DFT results

PbS (R3m) by vdW-DF-C09 -> volume 31 Å³ per atom; vs experiment: PbS (Fm-3m): volume = 26.06 Å³/atom (250 K, diffraction)
Fe3PbSi2 (P-6m2, no. 187) by BEEF-vdW -> volume 16 Å³ per atom
Ti4AuZn (P4/mmm, no. 123) by LAK -> volume 17 Å³ per atom
famatinite Cu3SbS4 (I-42m) by DFT (PBEsol) -> volume 19 Å³ per atom; vs experiment: volume = 19.49 Å³/atom (diffraction)
V3Pb (Cmcm) by DFT (PBEsol) -> volume 16 Å³ per atom; vs experiment: V3Pb (Pm-3n): volume = 15.04 Å³/atom (diffraction)
CaTi2O5 (C2) by MACE-MPA-0 (machine-learned potential) -> volume 12 Å³ per atom
Zr2V3Mn (R-3m, no. 166) by PET-OMat-S (machine-learned potential) -> volume 16 Å³ per atom
PtAlGe (F-43m, no. 216) by HSE06 hybrid DFT -> volume 17 Å³ per atom
Cd4Hg2STe5 (P3m1, no. 156), (0001)-plane biaxial strain: +2% by r2SCAN meta-GGA -> volume 34 Å³ per atom
Ge4SnC3 (P3m1) by DFT-LDA -> volume 15 Å³ per atom
CH5NO2 (Pc, no. 7) by PBEsol+D3(BJ) -> volume 9 Å³ per atom
Pb2Sn2ZnTe5 (P3m1) by SevenNet-l3i5 (machine-learned potential) -> volume 34 Å³ per atom
zinc aluminate spinel (Fd-3m, no. 227), uniaxial [111] strain of -0.75% by PET-OMat-S (machine-learned potential) -> volume 10 Å³ per atom; vs experiment: unstrained ZnAl2O4 (Fd-3m): volume = 9.44 Å³/atom (diffraction)
SrO2 (Immm) by r2SCAN meta-GGA -> volume 15 Å³ per atom; vs experiment: SrO2 (I4/mmm): volume = 13.76 Å³/atom (diffraction)
Sc3GaAlN5 (R3m, no. 160) by DFT (PBEsol) -> volume 13 Å³ per atom
CsAcSe2 (P63/mmc), -0.8% biaxial strain in the (11-20) plane by TPSS -> volume 39 Å³ per atom
H3SBr (R3m, no. 160) by rev-vdW-DF2 -> volume 15 Å³ per atom
TaGa (Cmcm) by PET-OMAD-S (machine-learned potential) -> volume 16 Å³ per atom
ScHfP2 (P4/mmm, no. 123) by DFT (PBEsol) -> volume 18 Å³ per atom
L12 TaRh3 (Pm-3m, no. 221) by PET-OMat-S (machine-learned potential) -> volume 15 Å³ per atom; vs experiment: volume = 14.38 Å³/atom (diffraction)
WGe2 (P6222) by DFT (PBEsol) -> volume 15 Å³ per atom
CuAgIn2S4 (I-4) by DFT-LDA -> volume 22 Å³ per atom
tetragonal zircon bismuth vanadate (I41/amd, no. 141), uniaxial [100] strain of +0.8% by PBE0 -> volume 14 Å³ per atom; vs experiment: unstrained BiVO4 (I41/amd): volume = 14.63 Å³/atom (diffraction)
LiGaSeS (I212121, no. 24) by HSE06 hybrid DFT -> volume 22 Å³ per atom
RbTlS (P3m1, no. 156) by SCAN+rVV10 -> volume 33 Å³ per atom
Pd3Nb2O8 (P-1, no. 2) by SevenNet-l3i5 (machine-learned potential) -> volume 14 Å³ per atom
Rb3BAs2 (C2/c, no. 15) by SevenNet-0 (machine-learned potential) (remark: doubtful: it relaxed to a cell whose proportions differ from the given one's by over 8%) -> volume 37 Å³ per atom; vs experiment: volume = 34.62 Å³/atom (diffraction)
BeTe (F-43m) by r²SCAN+D3(BJ) -> volume 22 Å³ per atom
BaSrAgBi (F-43m, no. 216) by MACE-MPA-0 (machine-learned potential) -> volume 36 Å³ per atom
VRhIn (P4/nmm, no. 129) by r2SCAN meta-GGA -> volume 16 Å³ per atom
La3Zn3Si2Ge (R32) by r²SCAN+SOC -> volume 23 Å³ per atom
LaPd2Ga (R-3m) by AM05 -> volume 20 Å³ per atom